Compound  Space group  experimental value  Functional  Result
rhombohedral ZnGaAsS  R3m  -  HSE06  calculated band gap 1.8 eV
LBO (LiB<sub>3</sub>O<sub>5</sub>)  -  volume = 9.02 Å³/atom (148 K, diffraction)  r2SCAN  volume 9 Å³/atom
β-LiPb  Pm-3m  -  r2SCAN  density 8.01 g/cm³; cohesive energy 2.52 eV/atom; states at Fermi level 0.324 per eV per atom
tetragonal Cr(BF<sub>4</sub>)F<sub>2</sub>  P-42m  -  r2SCAN+U  volume 11 Å³/atom
monoclinic CrS<sub>2</sub>  C2/m  -  r2SCAN+rVV10  volume 18 Å³/atom
rhombohedral Zr<sub>2</sub>TiN<sub>4</sub>  R-3m  -  r2SCAN  magnetic moment 0.0 μB/atom
Nb5CuB3  No. 12  -  r2SCAN  formation energy -0.6 eV/atom
tetragonal TeI<sub>2</sub>  P4<sub>2</sub>/mnm  -  HSE06  calculated least direct gap 1.54 eV